{"compound": "TiCu4", "space_group": "Pnma", "system": "r2SCAN structure, axes b < a < c", "method": "PBEsol + Boltzmann transport with a constant mean free path", "remark": "the same calculation in r2SCAN missed its lab check; a component's sign depends on the scattering that is assumed", "ordinary Hall effect (OHE) coefficient in a weak a-axis magnetic field at 295 K (negative for electrons) [×10⁻¹⁰ m³/C]": -1.93, "low-field ordinary Hall constant at 295 K for a field applied along the b direction (positive if hole-like) [×10⁻¹⁰ m³/C]": 0.991, "ordinary part of the weak-field Hall coefficient at 295 K for H//c (R_H < 0 if electron-like) [×10⁻¹⁰ m³/C]": 0.470, "directionally averaged low-field Hall coefficient R_0 at T = 295 K [×10⁻¹⁰ m³/C]": -0.156}
{"compound": "low-density non-crystalline InGaZnO4 (mass density 5.53 g/cm³)", "system": "Ga atom (neighbours O at 1.82, 1.86 and 1.88 Å; nearest metal In at 2.97 Å; 3.99 Å from the defect) with the most spin in its sphere at an O vacancy (charge +1; the missing O was bonded to 1 Ga and 2 Zn; nearest metals Ga at 1.8 Å, Zn at 1.9 Å, Zn at 2.2 Å, Zn at 3.2 Å and Zn at 3.5 Å)", "method": "DFT (r2SCAN)", "remark": "a learned potential made the glass; this form is never the stable one in HSE06", "atomic s spin population ρ_s in the PAW sphere [electrons]": 0.084, "spin-up minus spin-down p occupancy of the atom's PAW sphere [electrons]": 0.088, "d spin density integrated over the atom's PAW sphere [electrons]": 0.012}
{"compound": "SiH4(a) → SiH3(a) + H(a) on the Mo(110) surface with a preadsorbed fluorine density of 7.1 atoms/nm²", "system": "A = 1.12 nm²", "method": "harmonic transition-state theory on optB88-vdW//rev-vdW-DF2", "remark": "the same calculation in rev-vdW-DF2 missed its lab check on clean surfaces' barriers; the layer rearranges into a higher form than its reference, and a lower one may exist; an adsorbed state may be short-lived; it may split as it lands", "decadic logarithm of the forward rate coefficient in s⁻¹ at 200 °C": 12.8, "decadic logarithm of the forward rate coefficient in s⁻¹ at 300 °C": 12.8, "decadic logarithm of the forward rate coefficient in s⁻¹ at 400 °C": 12.8}
{"compound": "Mo5Si3", "space_group": "I4/mcm", "system": "jump of one host Si atom into a neighboring Si vacancy, 2.45 Å jump with fractional vector 0, 0, -0.5, from the 4a Si site to an equivalent one", "method": "PBEsol + a wind-force scattering model", "remark": "the same calculation in r2SCAN missed its lab check; the calculated sign isn't robust; its sign is often wrong in transition metals", "K (= Z*_w·ρ, j ∥ jump direction, negative along the electron flow) [micro-ohm cm]": 3}
{"compound": "OH-terminated amorphous SiO2 (4.1 OH nm⁻²)", "system": "bis(acetylacetonato)dicarbonylruthenium adsorbed, supercell area of 1.45 nm²", "method": "ωB97M-V//r²SCAN+rVV10", "remark": "not checked against measurements; one patch of a glass that a learned potential made; the slab has a lower form", "non-dissociative adsorption energy (negative if bound) [eV]": -1.39}
{"compound": "amorphous Si40O70 (SiOₓ, x = 1.75)", "system": "one H2O molecule, lowest-energy site in one cell, centered 2.5 Å from the nearest atom of the pristine glass, shortest contact H–O 1.88 Å", "method": "rev-vdW-DF2 on r²SCAN+rVV10 geometries", "remark": "not checked against measurements; the glass is a bond-switching model", "solution energy (relative to the free gas, negative if bound) [eV]": -0.49}
{"compound": "cubic HfN", "space_group": "Fm-3m", "system": "randomly distributed substitutional Al on Hf sites, defect-to-lattice-site ratio 5.8:100, corresponding to 12% of the hafnium positions", "method": "LDA on PBEsol geometries", "g(E_F), electronic density of states per atom at the Fermi level [states/(eV atom)]": 0.28}
{"compound": "orthorhombic Hf5In4Rh2", "space_group": "Pbam", "system": "c < a < b setting", "method": "DFT (r2SCAN)", "cell length a [Å]": 7.567, "lattice constant b [Å]": 17.393, "unit-cell edge length c [Å]": 3.354, "lab value": "a = 7.575, b = 17.321, c = 3.334 Å (diffraction, on the paper's own axes)"}